Computed values

Calculations on Na3HgF6 [R3, rhombohedral] (under 16 GPa) with BLYP (remark: doubtful: the average over energy may be far from the value at the Fermi level itself, and can even change the other way) yield a density of states N(E) averaged over approximately E_F ± 0.2 eV of 0.934 states/eV per atom.

With WC, we obtain for CaMg6Sc [P-6m2, hexagonal] (lattice fixed to that of CaMg6Y) a density of states N(E) averaged over approximately E_F ± 0.2 eV of 0.820 states/eV per atom.

With HISS, we obtain for Nb3VP4 [P3m1, trigonal] (lattice fixed to that of Hf3VP4) a density of states N(E) averaged over approximately E_F ± 0.2 eV of 0.410 states/eV per atom.

With optB88-vdW, we obtain for Rh4ZnGe2 [P4/mmm, tetragonal] a density of states N(E) averaged over approximately E_F ± 0.2 eV of 0.321 states/eV per atom.

Calculations on Rh [R-3m, rhombohedral] with DFT (PBEsol) yield a density of states N(E) averaged over approximately E_F ± 0.2 eV of 1.478 states/eV per atom, an average v_F of 4.106 10⁵ m/s, an intraband plasma frequency ω_p (isotropic average) of 8.092 eV, a ħω_p,ab of 8.206 eV, a Drude plasma energy ħω_p along the c axis of 7.860 eV and a product of resistivity and electron mean free path, averaged over directions of 4.095 10⁻¹⁶ Ω m². Measurements on Rh (Fm-3m) find a plasma energy of 4.16 eV (from infrared Drude fit, optical), a plasma energy of 5.19 eV (from infrared Drude fit, optical) and a product of resistivity and mean free path of 4.5 10⁻¹⁶ Ω m² (film, by Fuchs' model, Fuchs-Sondheimer fit of resistivity against thickness).

Calculations on Mo7Au [P4/mmm, tetragonal] with LAK yield a density of states N(E) averaged over approximately E_F ± 0.2 eV of 0.835 states/eV per atom.

Calculations on NiAs-type PtSn with TPSS yield a density of states N(E) averaged over approximately E_F ± 0.2 eV of 0.370 states/eV per atom and an average v_F of 9.669 10⁵ m/s.

Calculations on PdRh3 [P4/mmm] with r2SCAN meta-GGA yield a density of states N(E) averaged over approximately E_F ± 0.2 eV of 1.400 states/eV per atom, an average v_F of 3.658 10⁵ m/s, an intraband plasma frequency ω_p (isotropic average) of 7.361 eV, a ħω_p,ab of 7.655 eV, a Drude plasma energy ħω_p along the c axis of 6.734 eV and a product of resistivity and electron mean free path, averaged over directions of 4.500 10⁻¹⁶ Ω m².

Calculations on Ti2MoC [C2/m, monoclinic] (lattice fixed to that of Ti2NbC) with HISS yield a density of states N(E) averaged over approximately E_F ± 0.2 eV of 0.785 states/eV per atom and an average v_F of 3.349 10⁵ m/s.

Calculations on NbRu [Cmmm, orthorhombic] with r2SCAN meta-GGA yield a density of states N(E) averaged over approximately E_F ± 0.2 eV of 0.969 states/eV per atom, an average v_F of 4.289 10⁵ m/s, an intraband plasma frequency ω_p (isotropic average) of 6.101 eV and a product of resistivity and electron mean free path, averaged over directions of 6.765 10⁻¹⁶ Ω m².

With r2SCAN meta-GGA, we obtain for Sr2AuCu [Fm-3m] a density of states N(E) averaged over approximately E_F ± 0.2 eV of 0.728 states/eV per atom, an average v_F of 5.991 10⁵ m/s, an intraband plasma frequency ω_p (isotropic average) of 5.675 eV and a product of resistivity and electron mean free path, averaged over directions of 10.91 10⁻¹⁶ Ω m².

With MS2, we obtain for Rh2CuAl [P4/mmm, tetragonal] a density of states N(E) averaged over approximately E_F ± 0.2 eV of 0.950 states/eV per atom and an average v_F of 2.946 10⁵ m/s.

Calculations on L12 ZrAl3 [Pm-3m] with vdW-DF3-opt2 yield a density of states N(E) averaged over approximately E_F ± 0.2 eV of 0.469 states/eV per atom and an average v_F of 6.986 10⁵ m/s.

With r2SCAN-L, we obtain for RhRu2Al3 [P4/mmm, tetragonal] a density of states N(E) averaged over approximately E_F ± 0.2 eV of 0.609 states/eV per atom.

With PBEsol+SOC, we obtain for FeAl [Cmcm, orthorhombic] a density of states N(E) averaged over approximately E_F ± 0.2 eV of 0.634 states/eV per atom, a highest spin magnetic moment among all atomic sites of 1.787 Bohr magnetons and a magnitude of the largest atomic orbital magnetic moment of 0.063 Bohr magnetons. Experimentally, FeAl (Pm-3m) has an ordered moment of 0 μB (for Fe).

With HSE06+D3(BJ), we obtain for 3R-NbS2 [R3m] (+1% biaxial strain in the (0001) plane) a density of states N(E) averaged over approximately E_F ± 0.2 eV of 0.733 states/eV per atom, an average v_F of 2.870 10⁵ m/s, an energy difference ΔE with respect to the unstrained lattice of 2.933 meV/atom and an average of the two in-plane principal stresses (tension taken as positive) of 2.705 GPa.

Calculations on TiRh2Al3 [P4/mmm, tetragonal] (-0.75% (001) biaxial strain) with r2SCAN+rVV10 yield a density of states N(E) averaged over approximately E_F ± 0.2 eV of 0.388 states/eV per atom, an energy difference ΔE with respect to the unstrained lattice of 1.216 meV/atom and an average of the two in-plane principal stresses (tension taken as positive) of -1.751 GPa.

With HSE06 hybrid DFT, we obtain for TaSiSb [P4/nmm, tetragonal] a density of states N(E) averaged over approximately E_F ± 0.2 eV of 0.156 states/eV per atom.

With r2SCAN+D4, we obtain for SrAu3 [R-3m, rhombohedral] (lattice fixed to that of SrZn3) a density of states N(E) averaged over approximately E_F ± 0.2 eV of 0.223 states/eV per atom and an average v_F of 8.139 10⁵ m/s.

Calculations on AgCu2 [P6_3/mmc, hexagonal] with DFT-LDA yield a density of states N(E) averaged over approximately E_F ± 0.2 eV of 0.290 states/eV per atom.

With MS2, we obtain for Ag6InSb [P-6m2] a density of states N(E) averaged over approximately E_F ± 0.2 eV of 0.266 states/eV per atom.

Calculations on MgZrRu4 [F-43m, cubic] with r2SCAN+D3(BJ)-ATM yield a density of states N(E) averaged over approximately E_F ± 0.2 eV of 1.059 states/eV per atom.

With WC, we obtain for Ti2NbSn [Ama2, orthorhombic] a density of states N(E) averaged over approximately E_F ± 0.2 eV of 1.599 states/eV per atom.

With HSE06 hybrid DFT, we obtain for A15 Mo3Sn [Pm-3n] a density of states N(E) averaged over approximately E_F ± 0.2 eV of 0.424 states/eV per atom.